AlZnCsF$_{6}$ in P312, trigonal was studied in r2SCAN, where its calculated band gap equals 6.26 eV. delafossite AlAgO$_{2}$ in R-3m, rhombohedral was studied in GW (G0W0 from HSE06), where its calculated band gap equals 3.39 eV. Experiment gives it a band gap of 3.2 eV (3-layer polytype, powder, diffuse reflectance). Within HISS, Ag$_{2}$PAsO$_{6}$ in P-1, triclinic is found to have a calculated band gap of 3.34 eV. TaGdO$_{4}$ in P2/c, monoclinic (-1% (001) biaxial strain) was studied in r2SCAN, where its calculated band gap equals 4.49 eV. Al$_{3}$Ta$_{2}$ in C2/m, monoclinic (using the V$_{2}$Al$_{3}$ cell parameters) was studied in HSE06, where its calculated band gap equals 0.00 eV. Within revM06, Ag$_{2}$O$_{3}$ in Fdd2, orthorhombic is found to have a calculated band gap of 3.66 eV. Within PBEsol+D3, KRbTl2O2 in Cm (-0.8% biaxial strain in the (010) plane) is found to have a calculated band gap of 1.12 eV. Within DD-RSH-CAM, AlLuIn$_{2}$S$_{6}$ in R3, rhombohedral (using the Y$_{2}$LuAlS$_{6}$ cell parameters) is found to have a calculated band gap of 2.39 eV.